Band gap, by material and method

Th3N4 (R-3m): calculated: HSE 2.39 eV; DFT-LDA 1.28 eV; PBE0 3.11 eV; GW (G0W0@r²SCAN) 2.49 eV; r²SCAN 1.78 eV; DD-r²SCANH with spin-orbit coupling 2.46 eV; GGA-PBE 1.45 eV; GGA-PBEsol 1.31 eV | measured: 1.7 eV
Gd2CuO4 (I4/mmm): calculated: GGA-PBEsol 0.00 eV; GGA-PBE 0.00 eV; HSE 0.00 eV; PBE0 3.23 eV; WC 0.00 eV; r²SCAN0 4.05 eV; HSEsol 2.37 eV; DFT-LDA 0.00 eV | measured: 1.41 eV (powder, diffuse reflectance)
LaIrAs (I41md): calculated: LAK 0.00 eV; HSE 0.00 eV; GGA-PBEsol 0.00 eV; MS0 0.00 eV; vdW-DF-cx 0.00 eV; r²SCAN 0.00 eV; vdW-DF-C09 0.00 eV; optB88-vdW 0.00 eV | measured: 0 eV (a metal, no gap)
YPt2B2C (I4/mmm): calculated: AM05+SOC 0.00 eV; r²SCAN 0.00 eV; HSE12 0.00 eV; DFT-LDA 0.00 eV; MS2 0.00 eV; HSE 0.00 eV; GGA-PBE 0.00 eV; MN12-L 0.00 eV | measured: 0 eV (LuNi2B2C type, a metal, no gap)